Computed values

Calculations on Fe3Co5B4 (space group Amm2) (+1% uniaxial strain along [010]) with PBE yield a d_max from Fe to its first coordination shell of 2.719 Å and a mean ε_trans of -0.340 %.

With PBE, we obtain for wurtzite copper(I) chloride (space group P63mc) (-1% biaxial strain parallel to (0001)) an out-of-plane strain ε⊥ for the (0001) orientation of 1.079 %.

With HSE06@PBE, we obtain for Hg1 S3 Zn2 (space group P3m1) a calculated band gap of 1.31 eV.

With MS2, we obtain for Tl3AsSe3 (thallium arsenic selenide) (space group R3m) (external pressure of 3 GPa) a mean atomic volume of 26.0 Å³/atom. Experimentally, Tl3AsSe3 (R3m) at ambient pressure has a volume of 28.50 Å³/atom (diffraction).

Calculations on C2 Si1 Ti1 (space group P3m1) (uniaxial strain ε = -1% along [0001]) with PBE yield a calculated smallest valence-to-conduction band gap at the same k-point of 1.114 eV.

Calculations on C1 Ge3 (space group C2/m) (-1% biaxial strain parallel to (010)) with LDA yield an average DOS within approximately ±0.2 eV of the Fermi level of 0.057 states/eV per atom.

Calculations on WAs2 (tungsten diarsenide) (space group I4/mmm) with PBE+D3(BJ) yield a cell parameter a of 3.119 Å, a length of lattice vector c of 10.74 Å, a calculated density of 10.61 g/cm3 and an avg. NN distance rNN of 2.658 Å.

With PBEsol, we obtain for Ga1 In1 N1 Sb1 (space group Pmm2) (remark: doubtful) an average DOS within approximately ±0.2 eV of the Fermi level of 0.275 states/eV per atom.

With PBE, we obtain for Ru3 Ta1 (space group Pm-3m) an average DOS within approximately ±0.2 eV of the Fermi level of 1.150 states/eV per atom and a Fermi-surface average of vF of 4.696 10⁵ m/s.

Calculations on Ca3 Cr1 Re1 Se7 (space group I4mm) with PET-OMat-S (machine-learned potential) yield a mean atomic volume of 25.5 Å³/atom.

With LAK, we obtain for Ca1 O6 Sn1 Zr2 (space group P4/mmm) a calculated band gap of 3.11 eV.

Calculations on Ag1 Au2 In1 (space group P-6m2) (external pressure of 0.5 GPa) with PET-OMAD-S (machine-learned potential) yield a mean atomic volume of 21.0 Å³/atom.

With MACE-MPA-0+D3(BJ) (machine-learned potential), we obtain for a sheet of WS2 (tungsten disulfide) (remark: without LO-TO splitting) a highest phonon wavenumber at q = 0 (without LO–TO splitting) of 428 cm-1.

With r²SCAN, we obtain for Al3 As1 Sb2 (space group P3m1) (-1.5% biaxial strain parallel to (11-20)) a calculated band gap of 0.71 eV.

With PBEsol, we obtain for ZnGeCS (space group Pmm2) a calculated band gap of 0.23 eV.

With r²SCAN, we obtain for TiSi2GeO8 (space group P-1) (at 16 GPa) a cell parameter a of 4.277 Å, a unit-cell edge length b of 5.044 Å, a length of lattice vector c of 5.054 Å, a calculated density of 5.042 g/cm3, an avg. NN distance rNN of 1.770 Å and a minimum first-shell distance around Si of 1.729 Å.

Calculations on Ag1 In1 Se4 Zn2 (space group I-42m) with PET-OMAD-S (machine-learned potential) (remark: without LO-TO splitting) yield a highest phonon wavenumber at q = 0 (without LO–TO splitting) of 217 cm-1.

Calculations on Na1 Nb1 O6 Sb2 (space group P4mm) with r2SCAN+rVV10 yield an electron effective mass m* of 0.57 m0.

With HSE06@PBE, we obtain for Ge1 N4 Si2 (space group Pm) (uniaxial strain ε = +1% along [100]) a calculated smallest valence-to-conduction band gap at the same k-point of 5.030 eV.

With LDA, we obtain for Al1 Ta1 (space group R-3m) a formation energy from the elements of -0.05 eV/atom. Measurements on Al1 Ta1 (phase not stated) find a formation enthalpy of -19.2 kcal/mol (298 K).

Calculations on B2PN (space group P-4m2) (-0.8% biaxial strain in the (001) plane) with GFN1-xTB (tight binding) (remark: doubtful) yield an electron effective mass m* of 0.62 m0.

Calculations on w-boron nitride (space group P63mc) (ε_biax = +2.4% in the (0001) plane, all other strains zero) with PET-OMAD-S (machine-learned potential) yield a frequency of the lowest Γ-point optical mode (negative values denote imaginary frequencies) of 429.5 cm-1.

Calculations on a sheet of Mn2 S5 Sb1 V1 with HSE06 yield a net magnetic moment μ of 1.33 μB/atom.

Calculations on YScN2 (space group P4/mmm) (+1.6% uniaxial strain along [110]) with PET-MAD-S 1.6 (machine-learned potential) (remark: without LO-TO splitting) yield a highest phonon wavenumber at q = 0 (without LO–TO splitting) of 518 cm-1.

With PBEsol, we obtain for Ni10 Si3 Zn3 (space group Amm2) a formation energy from the elements of -0.43 eV/atom.

Calculations on Ga1 In1 Sb2 (space group P3m1) with SevenNet-l3i5 (machine-learned potential) (remark: without LO-TO splitting) yield a highest phonon wavenumber at q = 0 (without LO–TO splitting) of 177 cm-1.

With LAK, we obtain for Hf (space group Fm-3m) a c44 of 95.67 GPa, a Drude plasma energy ħω_p averaged over directions of 5.472 eV, a direction-averaged ρλ of 8.347 10⁻¹⁶ Ω m², a Voigt-Reuss-Hill Poisson ratio ν_VRH of 0.273, a longitudinal sound velocity vl (polycrystalline) of 3.830 km s⁻¹ and a S-wave velocity of the polycrystalline material of 2.139 km s⁻¹. In experiments on Hf (P63/mmc), the Poisson's ratio is 0.26 (293 K). In experiments on Hf (hcp, P63/mmc), the longitudinal speed of sound is 3671 m/s (293 K) and the transverse speed of sound is 2000 m/s.

With r²SCAN, we obtain for Hf1 N3 Zr2 (space group P-3m1) (uniaxial strain ε = +2.4% along [11-20]) a cell parameter a of 3.230 Å, a length of lattice vector c of 15.73 Å, a calculated density of 9.285 g/cm3, an avg. NN distance rNN of 2.259 Å, a minimum first-shell distance around Hf of 2.230 Å and a d_max from Hf to its first coordination shell of 2.265 Å.

Calculations on C1 Ge1 Pb2 (space group P3m1) (external pressure of 2 GPa) with rev-vdW-DF2 yield a (V − V0)/V0 of -3.799 %.

Calculations on Li2FeO3 (space group C2/m) with PBEsol yield a minimum first-shell distance around Li of 1.978 Å and a d_max from Li to its first coordination shell of 2.140 Å.

With LAK, we obtain for IrAgCuIn (space group Pmmm) (remark: doubtful: it includes the strain energy of another functional's geometry) a formation energy from the elements of 0.10 eV/atom.

With EAM (force field), we obtain for alpha-titanium (space group P63/mmc) (uniaxial strain ε = +0.75% along [0001]) (remark: without LO-TO splitting) a highest phonon wavenumber at q = 0 (without LO–TO splitting) of 310 cm-1.